crystal & symmetry & case & functional & result & experiment \\
\hline
cubic Bi1 Cl6 Cs2 Li1 & Fm-3m, no. 225 & - & DFT (PBEsol) & calculated direct band gap 3.912 eV & - \\
trigonal Hf1 Mo1 Si1 & P3m1, no. 156 & - & PET-MAD-S 1.6 (machine-learned potential) & elastic stiffness coefficient c44 82.79 GPa; isotropic Poisson ratio (VRH) 0.331; polycrystalline longitudinal sound velocity 4.802 km s⁻¹; vt (polycrystal) 2.411 km s⁻¹; elastic Debye temperature θD 308.8 K & - \\
rutile germanium oxide & P42/mnm, no. 136 & - & CHGNet 0.3.0 (machine-learned potential) & V/N 9.7 Å³/atom & volume = 9.26 Å³/atom (diffraction) \\
BN & P-6m2 & - & rev-vdW-DF2 & V/N 8.9 Å³/atom & BN (F-43m): volume = 5.91 Å³/atom (diffraction) \\
γ-TiAl & P4/mmm & +3% biaxial strain in the (001) plane & DFT-LDA & V/N 15.7 Å³/atom & - \\
tetragonal Al1 B1 P2 & P-4m2, no. 115 & at 5 GPa & PBE+D3(BJ) & electron effective mass m* 0.44 m0 & - \\
CuPt-ordered Ga0.5Al0.5As & - & - & GW (G0W0@PBE) & calculated bandgap energy 1.75 eV & - \\
B2 TiRu & - & - & DFT (r2SCAN) & resistivity ρ at 300 K 5.3 μΩ cm & - \\